DFT results

formula; space group; case; experiment; method; remark; result
RbMgZnBO3Br2; #146; -; -; PBE0; -; calculated band gap 6.24 eV
CaIr2SiPb; #107; -; -; PBEsol; -; formation energy -0.48 eV per atom
NiGa; #63; -; -; r²SCAN; -; "density of states within about 0.2 eV of the Fermi level 0.413 states/eV per atom; mean Fermi velocity 6.116 10⁵ m/s"
C40 TiSi2; P6222; -; -; PBEsol+DMFT; -; "largest lasting moment of a d shell in the paramagnet 0.084 μB; largest instantaneous moment of a d shell 1.636 μB; mass enhancement of the quasiparticles 1.093"
WMoSe3Te; #156; -; -; rVV10; -; formation energy -0.40 eV per atom
Rb2Cu2SeTe; P-6m2; -; -; PET-MAD-S 1.6 (machine-learned potential); -; lowest optical phonon at the zone centre (negative if imaginary) 45.12 cm⁻¹
NaLiBe2Bi2; #164; -; -; optB86b-vdW; -; hole mass (harmonic mean over directions) 0.135 m_e
Cu5In; #189; -; -; r2SCAN+rVV10; -; density of states within about 0.2 eV of the Fermi level 0.285 states/eV per atom
BaNiPF; #129; (001) biaxial strain, ε = +0.8%; -; BEEF-vdW; -; "density of states within about 0.2 eV of the Fermi level 0.425 states/eV per atom; energy relative to the unstrained cell 0.370 meV/atom; mean in-plane stress, positive in tension 0.702 GPa"
LaPtAsO; P4/nmm; -; -; MACE-MPA-0 (machine-learned potential); -; bulk modulus 87 GPa
gamma'-MoC; -; 4 GPa; MoC (NaCl type, Fm-3m) at ambient pressure: band gap 0 eV (a metal, no gap); WC; -; calculated band gap 0.00 eV
Hf4Se3S5; P3m1; -; -; r2SCAN+rVV10; -; calculated band gap 1.11 eV
InGaAl3Sb5; #160; -; -; PBEsol; -; "shear modulus (Hill average) 27.44 GPa; Young's modulus (Hill average) 69.75 GPa; elastic constant C11 91.52 GPa; elastic constant C12 32.08 GPa; elastic constant C13 27.53 GPa; elastic constant C33 99.17 GPa"
ZrNiCuSi2; #119; -; -; LDA; -; volume 13.3 Å³ per atom
Ba3Lu4O9; #146; uniaxial ε_[1-100] = +1.5%, ε_⊥ = 0; unstrained Ba3Lu4O9 (R3): band gap 5.64 eV (powder, diffuse reflectance); DD-r2SCANH; -; calculated band gap 6.00 eV
Co3InN; Pm-3m; -; -; AM05+U; -; "density of states within about 0.2 eV of the Fermi level 0.732 states/eV per atom; spin polarisation near the Fermi level -30.02 %; largest spin moment on one atom 0.792 μB"
In3BN3P; #156; (11-20) biaxial strain, ε = +1%; -; AM05; -; volume 14.9 Å³ per atom
Zr2NiP; #38; -; -; PET-OMat-S (machine-learned potential); -; volume 16.7 Å³ per atom
ZrTaFe2; #123; keeping the ZrTaRu2 lattice; -; HSE06; "doubtful; without LO-TO splitting"; highest zone-center phonon 205 cm⁻¹
B2 CoFe; #221; (110) biaxial strain, ε = +1.2%; unstrained CoFe (CuZn type, Pm-3m): saturation moment per atom 2.35 μB (0 K, ordered state); r2SCAN+rVV10; -; magnetic moment 2.41 μB per atom
BeCdHgS3; #8; -; -; r²SCAN; -; "density 5.444 g/cm³; mean distance to the nearest neighbour 2.257 Å; lattice constant a 12.99 Å; lattice constant b 3.844 Å; lattice constant c 5.669 Å; β of the conventional cell 115.7 °"
3R-MoSe2; -; uniaxial ε_[11-20] = +1.5%, ε_⊥ = 0; -; rev-vdW-DF2; -; lowest optical phonon at the zone centre (negative if imaginary) 163.4 cm⁻¹
Cs2Na2SeIBr; #107; -; -; MACE-MPA-0 (machine-learned potential); -; bulk modulus 8 GPa
LaPtP; I41md; -; -; HSE06; -; calculated band gap 0.00 eV
Ga7P3As3Sb; #160; under uniaxial strain of -1.2% in the [0001] direction; -; r²SCAN; -; "lattice constant a 3.997 Å; lattice constant c 67.67 Å; density 4.935 g/cm³; mean distance to the nearest neighbour 2.402 Å; shortest distance from Ga to its first shell of neighbours 2.333 Å; longest distance from Ga to its first shell of neighbours 2.614 Å"
TiSe2Cl2; #2; -; -; r2SCAN+D3(BJ); doubtful; electron effective mass 2.57 electron masses
titanite-type CaGe2O5; C2/c; -3% uniaxial strain along [010]; -; PBEsol; -; "energy relative to the unstrained cell 7.849 meV/atom; uniaxial stress, positive in tension -7.282 GPa"
ε-InSe; #187; under uniaxial strain of -1% in the [0001] direction; "unstrained InSe (P-6m2): a = 4.005, c = 16.64 Å (X-ray diffraction); unstrained InSe (phase not stated): density 5.55 g/cm³"; HSE06+D3; -; "lattice constant a 4.033 Å; lattice constant c 16.95 Å; density 5.391 g/cm³; mean distance to the nearest neighbour 2.640 Å; shortest distance from Se to its first shell of neighbours 2.639 Å; longest distance from Se to its first shell of neighbours 2.640 Å"
BaMg2N2; #164; 3 GPa; -; PET-OMat-S+D3(BJ) (machine-learned potential); -; volume 15.2 Å³ per atom
Ti2PdSi2; #127; -; -; r²SCAN; doubtful; "resistivity from phonons at 300 K (in the basal plane) 51.79 μΩ cm; resistivity from phonons at 300 K (along c) 86.57 μΩ cm; electron-phonon coupling constant λ 0.275; electrons' mean free path at 300 K 5.107 nm"
Sr4La2AlInO2; #139; -; -; PBEsol; -; "density of states within about 0.2 eV of the Fermi level 0.435 states/eV per atom; shear modulus (Hill average) 36.39 GPa; Young's modulus (Hill average) 88.72 GPa; elastic constant C11 93.92 GPa; elastic constant C12 25.70 GPa; elastic constant C13 32.81 GPa"
LaGa3Al; #107; -; -; r2SCAN+SOC; -; volume 20.7 Å³ per atom